With GGA-PBEsol, we obtain for M-Nb2O5 (I4/mmm, no. 139) (-2% uniaxial strain parallel to [110]) an E(ε) − E(0) of 5.370 meV atom⁻¹ and a tension-positive uniaxial stress of -6.112 GPa. Calculations on In8Al2P8BiSb (Pm) (+1% biaxial strain in the (010) plane) with vdW-DF2 yield an atomic volume of 30 Å^3/atom. With LMBJ, we obtain for LaMnSbO6 (P312, no. 149) a max. atomic spin moment ms of 2.546 μB. With HSE06 hybrid DFT, we obtain for Ba2PbO2S2 (P21/m, no. 11) a theoretical smallest valence-to-conduction band gap at the same k-point of 2.384 eV. Calculations on the barium tantalum chromium oxide Ba3Ta2CrO9 (P-3m1, no. 164) (uniaxial [0001] strain of +2%, laterally clamped) with r2SCAN+rVV10 yield a net magnetic moment μ of 0.1 Bohr magnetons per atom. Calculations on NbTiMoS6 (P3m1) with r2SCAN+rVV10 yield an atomic volume of 19 Å^3/atom. With r2SCAN meta-GGA, we obtain for the beryllium mercury sulfide BeHg3S4 (P-43m, no. 215) an average electron effective mass of 0.11 m_0. Calculations on C4H20B4Cl2N2O6 (P-1, no. 2) (+1.6% uniaxial strain parallel to [010]) with DFT-LDA yield a theoretical VBM–CBM gap of 3.7 eV. Calculations on In2HfBr5I (I4mm, no. 107) with r2SCAN+rVV10 yield a direction-averaged hole mass mh (harmonic mean) of 0.718 m_0 and a median photon energy hν for optical transitions of 5.607 eV. With r2SCAN meta-GGA, we obtain for Ca3Al3Ge2NbO14 (P321, no. 150) a compression modulus of 111 GPa. Calculations on the barium iron hydride Ba2FeH6 (Fm-3m, no. 225) with r2SCAN meta-GGA yield a theoretical smallest valence-to-conduction band gap at the same k-point of 1.714 eV. In experiments on Cs2TaCl6 (Fm-3m), the volume is 30.10 Å³/atom (200 K, diffraction). Calculations on the cesium tantalum chloride Cs2TaCl6 (P-3m1, no. 164) with MACE-MPA-0 (machine-learned potential) yield an atomic volume of 33 Å^3/atom. Calculations on Hf2Ge (I4/mcm) with r2SCAN meta-GGA yield an electronic density of states near the Fermi level (within about 0.2 eV) of 0.367 states/eV per atom. Calculations on intermetallic Ba3La6CoIr2 (P-31m, no. 162) with r2SCAN meta-GGA yield an electronic density of states near the Fermi level (within about 0.4 eV) of 1.011 states/eV per atom. With HSE06 hybrid DFT, we obtain for CoCuAgAl3 (I4/mmm) a theoretical VBM–CBM gap of 0.0 eV. Calculations on the strontium bismuth tantalum oxide Sr2BiTaO6 (Fm-3m, no. 225) with TPSS yield a direction-averaged hole mass mh (harmonic mean) of 0.357 m_0.